1. Ru8CuAl7 (I4/mmm): r²SCAN unit-cell edge length a 8.425 Å, cell parameter along the c axis 5.946 Å, crystallographic density Dx 8.348 g/cm³, mean nearest-neighbor separation 2.567 Å, smallest first-neighbour distance of aluminum 2.577 Å, longest Al–neighbour distance in the first coordination sphere 2.597 Å
2. Al4NP3 (R3m): PBE (remark: without LO-TO splitting) ω_max(Γ) 668 cm^-1
3. I2OTeV2 (Pmm2): rev-vdW-DF2 density of states N(E) averaged over approximately EF ± 0.2 eV 0.910 states/eV per atom
4. ZrMoSi2 (Pmmm): PET-OMAD-S (machine-learned potential) E_form -0.4 eV per atom
5. CoF11LiTi2 (C2/m): PBE+U magnetization M 0.2 μB/atom
6. Co2MnPd (P4mm): PBE crystallographic density Dx 9.003 g/cm³, mean nearest-neighbor separation 2.506 Å, unit-cell edge length a 2.755 Å, cell parameter along the c axis 6.787 Å, average Pd-site bond length (12 nearest neighbors) 2.718 Å
7. WSnS4 (Imma): PBEsol (remark: without LO-TO splitting) ω_max(Γ) 361 cm^-1
8. HfWTi2O8 (P-4m2), +1% biaxial strain in the (110) plane: CHGNet 0.3.0 (machine-learned potential) volume 13 Å³/atom
9. C2N2S2Sr (C2/c): PET-OMAD-S (machine-learned potential) E_form -0.5 eV per atom
10. ZnTiO2Cl2 (Pmm2): MS2 calculated Eg 2.6 eV
11. Ge4N4OS (Cm): SevenNet-0+D3(BJ) (machine-learned potential) polycrystalline shear modulus in the Voigt-Reuss-Hill approximation 46.54 GPa, E_Hill 112.2 GPa, isotropic Poisson ratio (VRH) 0.206, longitudinal sound velocity vl (polycrystalline) 5.267 km/s, speed of sound (shear waves, polycrystal) 3.205 km/s, Debye temperature ΘD from the average sound velocity 432.6 K
12. AuSbSn8 (C222): PBEsol E_form 0.0 eV per atom
13. SnSi3O8 (Fmm2): r²SCAN volume 20 Å³/atom
14. Ga4Sb3P (P-43m): PBE density of states N(E) averaged over approximately EF ± 0.2 eV 0.022 states/eV per atom
15. 2H-tungsten diselenide (P6_3/mmc): PBEsol harmonic average of the effective mass of holes over crystal directions 0.833 m_0; vs observed: WSe2 (1H monolayer, P63/mmc): hole mass 0.42 m_e (monolayer, doped, scanning SET compressibility)
16. CGeSi2 (Cm), biaxial ε∥ = -2%, (001) plane: PBEsol unit-cell edge length a 12.67 Å, length of lattice vector b 3.373 Å, cell parameter along the c axis 8.589 Å, crystallographic density Dx 3.982 g/cm³, mean nearest-neighbor separation 2.021 Å, smallest first-neighbour distance of germanium 2.268 Å
17. Sn2ScTaO6 (Fm-3m): HSE06 calculated minimum direct energy gap 2.773 eV
18. bcc iron (Im-3m): PBEsol unit-cell edge length a 2.802 Å, crystallographic density Dx 8.429 g/cm³, mean nearest-neighbor separation 2.427 Å; vs observed: a = 2.86 Å, density 7870 kg/m³ (at STP)
19. AlLiO8W2 (P2), biaxial ε∥ = -2.25%, (100) plane: PET-OMAD-S (machine-learned potential) strain energy 9.209 meV atom⁻¹, half-trace of the in-plane stress tensor (compression negative) -6.451 GPa
20. bismuth scandate (Pm-3m): PBE volume 14 Å³/atom; vs observed: BiScO3 (C2): volume 13.73 Å³/atom (diffraction)
21. AlFeNiRu (F-43m), uniaxial [111] strain of +1.6%: LDA magnetization M 1.0 μB/atom
22. MgHfO3 (I4/mcm): PBEsol calculated minimum direct energy gap 2.071 eV
23. AgLiNbO6Ta (C2): WC me* 1.14 m_0
24. Cd3Hg3STe5 (Pmmm): MACE-MPA-0 (machine-learned potential) (remark: without LO-TO splitting) ω_max(Γ) 150 cm^-1
25. B4NbW (P-6m2): PBEsol density of states N(E) averaged over approximately EF ± 0.4 eV 0.239 states/eV per atom
26. Li2F (P-3m1), +0.8% uniaxial strain along [11-20]: SCAN (remark: doubtful) density of states N(E) averaged over approximately EF ± 0.2 eV 0.123 states/eV per atom
27. HfN8Sn5 (I-4): PBEsol me* 0.10 m_0
28. cristobalite-type germanium dioxide (P4_12_12): PBEsol polycrystalline shear modulus in the Voigt-Reuss-Hill approximation 23.78 GPa, E_Hill 50.94 GPa, second-order elastic constant C11 45.99 GPa, second-order elastic constant C12 2.95 GPa, second-order elastic constant C13 10.14 GPa; vs observed: GeO2 (amorphous, vitreous): shear modulus 18.1 GPa (298 K), Young's modulus 45 GPa (77 K)
29. Al2InSb3 (P3m1): PET-MAD-S 1.6 (machine-learned potential) volume 31 Å³/atom
30. Cu2TaTi (Pmm2): RPBE volume 15 Å³/atom
31. beta-Si3N4 (P63/m), started as P63: r2SCAN+rVV10 energy relative to the P63/m phase 0.00 meV atom⁻¹
32. GeSiW (Cm), biaxial ε∥ = -1%, (001) plane: PET-OMat-S (machine-learned potential) strain energy 3.677 meV atom⁻¹, half-trace of the in-plane stress tensor (compression negative) -4.163 GPa